First-principles data

Crystal  Space group  Method  Result  measured
rock-salt RbBr  Fm-3m  PBE0  incompressibility 13 GPa  bulk modulus = 13.8 GPa
CsOH  Cmc2₁  SCAN  heat of formation -1.43 eV per atom  CsOH (Cmcm): formation enthalpy = -417.2 kJ/mol (298 K)
diamond-cubic Ge  Fd-3m  DFT (PBE)  C33 104 GPa; C44 55.6 GPa; C66 55.6 GPa  C44 = 67.1 GPa (at room temperature, by ultrasonic waves, on a single crystal)
tetragonal WSi2  I4/mmm  revPBE  incompressibility 215 GPa  bulk modulus = 222 GPa